Computed values

Q: What does DFT-LDA give for rhombohedral Cu₃AsSeS₃ (space group R3m, rhombohedral)?
A: The electronic density of states near the Fermi level (within about 0.4 eV) is 0.404 states/eV per atom, the highest phonon frequency at q = 0 for the cell used in the calculation is 338.5 1/cm and the ΔE_mix vs. P-43m Cu₃AsS₄ and P-43m Cu₃AsSe₄ is 5.010 meV per atom.

Task: estimate the vdW-DF-cx result for hexagonal PbSnS₂ (space group P6₃mc, hexagonal) (using the CdSnS₂ cell parameters).
Answer: computed VBM–CBM gap 0.00 eV
When unstrained PbSnS2 (Pnma) is measured, the optical gap is 1.05 eV.

Q: What does HSE give for orthorhombic Ta₂NbWRu₂ (space group Cmmm, orthorhombic) (-1.5% [001] uniaxial strain)?
A: The atomic volume is 15.8 A^3/atom.

Task: estimate the B1WC result for tetragonal TaP (space group I4₁md, tetragonal) (-2.4% [110] uniaxial strain).
Answer: ΔE vs. the undeformed cell 13.82 meV per atom and longitudinal stress in uniaxial tension (+) or compression (−) -11.77 GPa

Task: estimate the GGA-PBEsol result for HfZrSn2As2 (space group P4mm).
Answer: lowest optical-branch frequency at the BZ center (negative for an imaginary mode) 44.82 1/cm, e-ph resistivity at 300 K (I ∥ ab) 24.48 micro-ohm cm, phonon resistivity ρph parallel to c at T = 300 K 54.66 micro-ohm cm, EPC constant λ 0.661 and average distance an electron travels between collisions at 300 K 5.281 nm

Q: What does r²SCAN give for YScGe2O7 (space group C2)?
A: The lowest optical-branch frequency at the BZ center (negative for an imaginary mode) is 91.56 1/cm, the average high-frequency dielectric constant is 3.468 and the n∞ (orientational average) is 1.862.

Q: What does r²SCAN give for tetragonal ScAlN₂ (space group P4/mmm, tetragonal) (under 6 GPa pressure)?
A: The computed VBM–CBM gap is 1.09 eV.

Q: What does HSE give for tetragonal V₃In (space group P4/mmm, tetragonal)?
A: The electronic density of states near the Fermi level (within about 0.4 eV) is 0.502 states/eV per atom and the highest phonon frequency at q = 0 for the cell used in the calculation is 303.7 1/cm.

Q: What does HSE give for tetragonal Ca₂AgIn (space group P4/mmm, tetragonal)?
A: The atomic volume is 27.6 A^3/atom.

Q: What does r²SCAN give for tetragonal YInSc₂Te₂ (space group P4mm, tetragonal) (+1.6% (001) biaxial strain)?
A: The lowest optical-branch frequency at the BZ center (negative for an imaginary mode) is 23.19 1/cm.

Task: estimate the TASK result for hexagonal Au₂GaAlO₄ (space group P-6m2, hexagonal).
Answer: computed minimum direct band gap 2.716 eV

Task: estimate the GLLB-SC result for orthorhombic TeO₂ (space group Fdd2, orthorhombic) (-1% [010] uniaxial strain).
Answer: computed minimum direct band gap 6.124 eV
When unstrained TeO2 (alpha-TeO2 (paratellurite), P41212) is measured, the smallest direct gap is 3.79 eV (powder, diffuse reflectance spectroscopy).

Q: What does MACE-MPA-0 (machine-learned potential) give for Ta3WMo2 (space group P4/mmm)?
A: The shear modulus (VRH average) is 82.84 GPa, the Hill-averaged Young's modulus is 226.3 GPa, the elastic constant C11 is 470.1 GPa, the elastic constant C12 is 184.6 GPa, the elastic constant C13 is 186.3 GPa and the elastic constant C33 is 471.1 GPa.

Q: What does GGA-PBEsol give for cubic PtIn₂ (space group Fm-3m, cubic) ([110]–[001] shear strain: +4.5%) (remark: without LO-TO splitting)?
A: The highest Γ-point phonon frequency is 145 1/cm.

Task: estimate the optB88-vdW result for Ge5C3 (space group Cm) (+1% biaxial strain in the (001) plane).
Answer: electronic density of states near the Fermi level (within about 0.2 eV) 0.101 states/eV per atom

Q: What does HSE give for rhombohedral RbLaSTe (space group R3m, rhombohedral)?
A: The computed VBM–CBM gap is 2.41 eV.

Q: What does r²SCAN give for rhombohedral Sc₃In₃AlN₇ (space group R3m, rhombohedral)?
A: The lattice parameter along the a axis is 3.197 Å, the unit-cell edge length c is 54.46 Å, the mass per unit volume is 6.245 g/cm³ and the mean nearest-neighbor separation is 2.231 Å.

Task: estimate the MS2 result for monoclinic Si₆CSn₅ (space group C2, monoclinic) (remark: doubtful: it includes the strain energy of another functional's geometry).
Answer: formation enthalpy 0.32 eV/atom

Task: estimate the GGA-PBEsol result for MgO ([001]–[110] shear strain: +4.5%).
Answer: lowest optical-branch frequency at the BZ center (negative for an imaginary mode) 384.4 1/cm, average high-frequency dielectric constant 3.251 and n∞ (orientational average) 1.803
As measured, unstrained MgO (Fm-3m) has an electronic permittivity of 3 (from n squared) and a refractive index of 1.71 (at about 1-5 um).

Task: estimate the r²SCAN result for β-MoSi2 (space group P6222) (+5.4% shear strain between [1-100] and [0001]) (remark: doubtful: the gap is so narrow that the bands may be crossed or inverted).
Answer: computed VBM–CBM gap 0.06 eV

Q: What does r²SCAN give for Y3NiCu2Al3 (space group P-62m)?
A: The mass per unit volume is 5.250 g/cm³, the mean nearest-neighbor separation is 2.711 Å, the lattice parameter along the a axis is 6.983 Å, the unit-cell edge length c is 3.995 Å and the average nearest-neighbor distance at the 9-coordinate Cu site is 2.858 Å.

Task: estimate the DFT-LDA result for Nb4ZnGaC2 (space group P-6m2).
Answer: electronic density of states near the Fermi level (within about 0.2 eV) 0.392 states/eV per atom

Q: What does DD-PBE0 give for rhombohedral LaAlO3 (space group R-3c) (+1% uniaxial strain along [11-20])?
A: The computed VBM–CBM gap is 5.49 eV.
Measurements on unstrained LaAlO3 (R-3c) find a band gap of 5.6 eV (single crystal, optical measurement).

Q: What does MACE-MPA-0 (machine-learned potential) give for WMo3N4 (space group Pmm2)?
A: The shear modulus (VRH average) is 205.0 GPa, the Hill-averaged Young's modulus is 530.1 GPa, the Poisson's ratio (Voigt–Reuss–Hill average) is 0.293, the polycrystalline P-wave velocity is 7.948 km/s, the isotropic aggregate VS is 4.303 km/s and the θD from the mean sound velocity is 666.0 K.